First-principles data

Q: What does DFT-r2SCAN give for a (11-20)-oriented slab of SrPbCl4 (roughly 8 Å in thickness, corresponding to a {110} face of the cubic parent)?
A: The calculated E_g^dir is 4.059 eV.

Task: estimate the PBEsol+D3 result for rhombohedral KO3Br (11-20) in R3m (film 17.8 angstroms in thickness).
Answer: calculated E_g^dir 3.821 eV

Q: What does HSE06@PBE give for tetragonal Cd3SeTe2 (100) in I-4m2 (film 4.5 angstroms in thickness)?
A: The calculated E_g^dir is 2.506 eV.

Q: What does DFT-HSE06 give for tetragonal LaCuOSe (100) in P4/nmm (film 6.0 angstroms in thickness)?
A: The calculated E_g^dir is 1.870 eV.
When bulk LaCuOSe (ZrCuSiAs type, P4/nmm) is measured, the band gap is 2.8 eV.

Q: What does DFT-r2SCAN give for the (11-20) surface of SrAgAs in P63/mmc (4.4 Å film)?
A: The calculated E_g^dir is 0.878 eV.

Task: estimate the HSE06@PBE result for orthorhombic Ge5Si (010) in Imm2 (slab thickness 12.1 Å, H-passivated).
Answer: calculated E_g^dir 1.548 eV

Q: What does DFT-PBE give for cubic C (111) in Fd-3m (slab thickness 8.2 Å, H-passivated) (remark: doubtful)?
A: The calculated E_g^dir is 3.617 eV.
Experiment gives bulk C (diamond, Fd-3m) a smallest direct gap of 7.35 eV.

Q: What does DFT (LDA) give for brookite (TiO2)?
A: The calculated E_g^dir is 2.259 eV.
When it is measured, the band gap is 3.2 eV (brookite, approximate).

Q: What does DFT-HSE06 give for an ultrathin sheet of α-V2O5 (2 layers thick)?
A: The calculated E_g^dir is 3.672 eV.
As measured, bulk V2O5 (Pmmn) has a smallest direct gap of 2.3 eV (powder, diffuse reflectance).

Q: What does HSE06@PBE give for monoclinic Hf2SnS6 in C2/m?
A: The calculated E_g^dir is 2.303 eV.

Q: What does HSE06@PBE give for the (100) surface of HfO2 in Pca21 (7.9 Å film)?
A: The calculated E_g^dir is 5.864 eV.
Experiment gives bulk HfO2 (monoclinic, P21/c) a smallest direct gap of 5.61 eV (powder, 300 K, diffuse reflectance).

Q: What does HSE06@PBE give for rhombohedral ordered Mg0.5Zn0.5O (10-10) in R-3m (film 5.3 angstroms in thickness)?
A: The calculated E_g^dir is 2.665 eV.
In experiments on Mg0.5Zn0.5O (alloy, P63mc), the band gap is 4.5 eV (film).

Q: What does SCAN give for ZB GaAs (110) (film 12.1 angstroms in thickness)?
A: The calculated E_g^dir is 1.258 eV.
In the lab, bulk GaAs (F-43m) shows a band gap of 1.43 eV (bulk).

Q: What does HSE06@PBE give for the (0001) surface of SiGe in R-3m (12.8 Å film, hydrogen-capped)?
A: The calculated E_g^dir is 1.790 eV.

Task: estimate the DFT (LDA) result for monoclinic PbZnS2 (010) in Cm (film 7.5 angstroms in thickness) (remark: doubtful: the cells may differ in a second way, such as a distortion that only some of them made, so their differences needn't come from the stated change).
Answer: calculated E_g^dir 2.008 eV

Q: What does HSE06@PBE give for monoclinic GaAlS3 (010) in Cc (film 12.8 angstroms in thickness)?
A: The calculated E_g^dir is 3.214 eV.

Task: estimate the HSE06@PBE result for a sheet of GeSiP2 in Cm (1 layer).
Answer: calculated E_g^dir 2.480 eV

Q: What does DFT (LDA) give for rhombohedral ordered Ga0.5Al0.5N (11-20) in R3m (film 7.9 angstroms in thickness)?
A: The calculated E_g^dir is 1.827 eV.

Task: estimate the DFT-r2SCAN result for alpha-LiSiNO (100) (film 13.1 angstroms in thickness).
Answer: calculated E_g^dir 4.298 eV

Q: What does DFT-PBE give for the (010) surface of InSb3Se2Te4 in Cm (6.3 Å film) (remark: doubtful: the gap is so narrow that the bands may be crossed or inverted)?
A: The calculated E_g^dir is 0.152 eV.

Q: What does HSEsol give for rh-In2O3 (10-11) (film 9.2 angstroms in thickness)?
A: The calculated E_g^dir is 2.149 eV.
In the lab, bulk In2O3 (cubic, Ia-3) shows a band gap of 2.8 eV (direct).

Q: What does optB86b-vdW give for an ultrathin sheet of orthorhombic ordered W0.5Mo0.5O3 in Pmc2_1 (2 layers thick)?
A: The calculated E_g^dir is 1.713 eV.

Q: What does DFT-PBE give for monoclinic Ca4CTeI2 (010) in C2/m (film 8.3 angstroms in thickness)?
A: The calculated E_g^dir is 0.941 eV.

Task: estimate the PBE0@PBE result for α-cristobalite SiO2 (100) in P4_12_12 (film 5.1 angstroms in thickness).
Answer: calculated E_g^dir 8.378 eV
Experiment gives bulk SiO2 (P42/mnm) an optical gap of 8.75 eV (single crystal, 290 K, optical absorption threshold).